HSE06+D3 gives Ca2AsBr (space group R-3m) a magnetic moment per atom of 0.0 μB/atom. hybrid DFT (HSE06) predicts that I-phase MoCu2S4 has a theoretical minimum vertical gap between the valence and conduction bands of 2.25 eV. phonons alone in r2SCAN, at 300 K gives NbGeSb (space group P4/nmm) an electron λ_mfp (300 K, r2SCAN) of 13.4 nm. DFT (r2SCAN) gives OsAcSi3 (space group I4mm) a magnetic moment per atom of 0.0 μB/atom. r2SCAN, quasi-harmonic to first order predicts that BeAl2S4 (space group I-42m) has a mean linear thermal expansion coefficient at 300 K from r2SCAN of 5.7 ×10⁻⁶ K⁻¹, a r2SCAN average linear TEC in the range 300–1000 K of 7.0 ×10⁻⁶ K⁻¹ and a thermodynamic Gruneisen parameter γ_th at T = 300 K from the r2SCAN meta-GGA of 0.61. hybrid DFT (HSE06) predicts that InLaBaTe3 (space group Imm2) has a theoretical energy gap of 1.1 eV. DFT (r2SCAN) gives NASICON-type RbZr2P3O12 a theoretical energy gap of 5.1 eV. hybrid DFT (HSE06) predicts that CdGeSiO5 (space group C2/c) has a theoretical minimum vertical gap between the valence and conduction bands of 3.98 eV, a theoretical density of 5.73 g/cc and an E_hull (compound itself excluded from the hull) of 113 meV per atom. DFT (r2SCAN) predicts that YP5O14 (space group C2/c) has a V/N of 13 A^3/atom. Measurements on YP5O14 (Pnma) find a volume of 12.38 Å³/atom (296 K, diffraction). hybrid DFT (HSE06) predicts that MgAgTlCl6 (space group P312) has a theoretical minimum vertical gap between the valence and conduction bands of 2.46 eV. DFT (r2SCAN) predicts that Yb2Ge (space group Fm-3m) has an E_f of -0.7 eV per atom. r2SCAN+rVV10 predicts that B2 KCl (space group Pm-3m) has a theoretical energy gap of 5.9 eV. As measured, KCl (phase not stated) has a band gap of 8.5 eV (approximate, exciton absorption not clearly separated, optical absorption). DFT (r2SCAN) gives pyrochlore Lu2Ti2O7 (space group Fd-3m) a theoretical density of 7.41 g/cc, an E_hull (compound itself excluded from the hull) of 19 meV per atom and a cohesive energy of 7.04 eV per atom. When Lu2Ti2O7 (Fd-3m) is measured, the density is 7290 kg/m³. Boltzmann equation in PET-MAD, on a structure that the potential relaxed and DFT didn't gives TaAg2SbO6 (space group R-3) (temperature: 300) a coherence (tunnelling) conductivity normalised to total κ_L at 300 K (BTE, MLIP force constants) of 5 %, a fractional four-phonon scattering rate Γ_4/Γ_tot of heat-carrying phonons at 300 K from the Boltzmann transport equation (BTE) using an ML interatomic potential of 9 % and a thermal-conductivity-weighted median phonon mean free path at 300 K from the BTE with a machine-learning interatomic potential of 16.9 nm. r2SCAN+rVV10 gives RbLiHfSe3 (space group Cmcm) a highest hole effective mass in any crystal direction of 3.99 mₑ, an energy separation to the next band at the valence band maximum of 0.18 eV, a minimum energy separation to the next conduction band for states near the CBM of 0.06 eV, a smallest separation ΔE_min to the next band for near-edge hole states of 0.11 eV, an energy separation between the CBM and the opposite-spin conduction band edge of 0.00 eV and an absolute VBM offset between spin channels of 0.00 eV. DFT (r2SCAN) gives Tl2PbSiTe4 (space group I-42m) an electronic part of the relative permittivity (ε_el) of 11.82.